Calculations on vanadium(II) fluoride (VF2) in P-3m1 (scheme: MBD-FI, parts: layers) with HSE06 without dispersion (on r2SCAN+U+rVV10's structures) yield an E_exf (HSE06, no dispersion) of -4.6 meV Å⁻².

With r2SCAN+U+rVV10, we obtain for Pb2MgMnS2Br4 in P21/c a V/N of 26 Å³ per atom.

With r²SCAN, we obtain for CeHfO4 in I41/a a V/N of 12 Å³ per atom.

With r²SCAN, we obtain for Ba2Ti2GeO8 in Cmm2 a net magnetic moment μ of 0.0 μB per atom.

Calculations on Li2La2Y4Ga in I4/mmm with r²SCAN yield a volumetric mass density of 4.56 g/cm3, an energy above the lowest-energy combination of other phases of 85 meV/atom, an atomization energy per atom of 3.47 eV/atom and a DOS(EF) of 0.77 per eV per atom.

Calculations on RbErMgBr6 in P312 with HSE06, on the structure from r2SCAN+rVV10, of the electrons alone, at long wavelengths yield a birefringence Δn calculated with HSE06 of 0.079 and a refractive index from the HSE06 hybrid functional of 1.676.

With r²SCAN, we obtain for K4In4Ge19 in P-43n a formation energy per atom of -0.1 eV/atom.

With r2SCAN+rVV10, from the Fermi surface, we obtain for YBeGe2 in Cmcm a directionally averaged Drude plasma energy of 5.77 eV.

With r²SCAN, we obtain for V3BeN in Cmcm (spin-orbit: if heavy) a logarithmic average phonon frequency ω_log of 28.5 meV, a r2SCAN London penetration depth λL in the clean limit, including any SOC correction of 79 nm, a coherence length ξ of the defect-free superconductor from r2SCAN, with any correction for spin-orbit interaction of 492 nm and a product λ⟨ω²⟩ of EPC constant and mean square phonon frequency in r2SCAN, with any SOC correction of 544 meV².

With r²SCAN, we obtain for KTa2Co2BiSb2 in P3m1 a volumetric mass density of 8.81 g/cm3, an energy above the lowest-energy combination of other phases of 161 meV/atom and an atomization energy per atom of 4.38 eV/atom.

With HSE, we obtain for CaCo2O4 in P21/m (temperature: 300) a largest eigenvalue of the κl tensor at 300 K (HSE06 + BTE) of 42.11 W/m-K, a directionally averaged lattice thermal conductivity κL of the isotopically pure crystal at 300 K from the HSE06 phonon BTE of 32.32 W/m-K, a 4ph share of the total scattering rate of heat-carrying phonons at 300 K (HSE06 phonon BTE) of 3.2 %, a cutoff MFP giving half of the total lattice thermal conductivity at 300 K by the BTE with the HSE06 hybrid functional of 51.0 nm, a HSE06 lattice thermal conductivity in the a direction at 300 K from the phonon BTE of 42.11 W/m-K and a κph,b (300 K, HSE06 BTE) of 37.68 W/m-K.

With r2SCAN+rVV10, we obtain for Zr3Al3C5 in P63/mmc a difference in %R between polarizations (λ = 633 nm) of 26 points.

Calculations on MnFeNi8 in P4/m with r²SCAN yield a volumetric mass density of 8.80 g/cm3, an energy above the lowest-energy combination of other phases of 58 meV/atom, an atomization energy per atom of 4.60 eV/atom and a DOS(EF) of 0.88 per eV per atom.

With r²SCAN, we obtain for Li2BaEr4Te6 in R3m a width of the spectral range with hyperbolic behavior of 0.22 eV, a chroma of 16, a CIELAB lightness of 45, an a* of 16, a CIELAB b* of 1 and a smallest principal value of ħω_p of 0.41 eV.

Calculations on the (102) surface of MgGa2SnAs4 in I-42m with r2SCAN+rVV10 yield a valence band maximum below the vacuum level of 5.2 eV.

Calculations on anatase hafnium oxide in I41/amd with HSE yield a calculated direct band gap of 6.39 eV. Experiment gives HfO2 (monoclinic, P21/c) a smallest direct gap of 5.61 eV (powder, 300 K, diffuse reflectance).

With r2SCAN+rVV10, we obtain for oxygen difluoride (OF2) in Aea2 a volumetric mass density of 2.16 g/cm3, an energy above the lowest-energy combination of other phases of 88 meV/atom and an atomization energy per atom of 1.56 eV/atom.

Calculations on Na5VS4 in P21/m with HSE yield a net magnetic moment μ of 0.0 μB per atom.

Calculations on SrPbTi2O6 in I4mm with r2SCAN+rVV10 yield a bulk modulus B0 of 136 GPa.

Calculations on iron(II) oxide (FeO) in I-4m2 with r2SCAN+U yield a bulk modulus B0 of 113 GPa. Experiment gives FeO (cubic wustite, Fm-3m) a bulk modulus of 149 GPa (298 K, isothermal, nonstoichiometric Fe_xO with x = 0.90-0.98, fitted with pressure derivative 3.5, hydrostatic X-ray compression).

With r²SCAN, we obtain for Y3RuSe2 in Immm a volumetric mass density of 6.04 g/cm3, an energy above the lowest-energy combination of other phases of 92 meV/atom, an atomization energy per atom of 5.35 eV/atom and a DOS(EF) of 0.55 per eV per atom.

With r²SCAN, we obtain for MgHfAgB3 in R-3m a volumetric mass density of 7.92 g/cm3, an energy above the lowest-energy combination of other phases of 50 meV/atom, an atomization energy per atom of 5.50 eV/atom and a DOS(EF) of 0.12 per eV per atom.

With r2SCAN+rVV10, we obtain for AcInGa in P63mc a formation energy per atom of -0.7 eV/atom.

With r²SCAN, we obtain for LaAlN2 in Pna21 a volumetric mass density of 5.37 g/cm3, an energy above the lowest-energy combination of other phases of 124 meV/atom and an atomization energy per atom of 5.75 eV/atom.